Calculated properties

formula & space group & system & experiment & functional & remark & result \\
\hline
rhombohedral AgAl$_6$ (11$\bar{2}$0) & #148 & t$_{film}$ = 11.3 Å & - & PBEsol & - & specific surface energy 1.07 J/m2 \\
tetragonal MgCdGe$_2$As$_4$ & #82 & - & - & LDA & - & VRH shear modulus G 27.04 GPa; VRH-averaged elastic modulus E 70.80 GPa; maximum zone-centre vibrational frequency of the computational cell 302.4 cm⁻¹; energy of mixing ΔE$_{mix}$ (reference states: CdGeAs$_2$ and MgGeAs$_2$, both in space group I$\bar{4}$2d) -0.772 meV atom⁻¹; polycrystalline Poisson's ratio ν (Hill average) 0.309; longitudinal sound speed in the polycrystalline material 4.464 km/s \\
orthorhombic WMoO$_6$ & #31 & - & - & PBE & doubtful: it includes the strain energy of another functional's geometry & formation energy -2.01 eV/atom \\
wurtzite InP & #186 & - & InP (F-43m): formation enthalpy -0.39 eV/atom (298 K, thermochemical tables) & PET-OMAD-S (machine-learned potential) & - & formation energy -0.20 eV/atom \\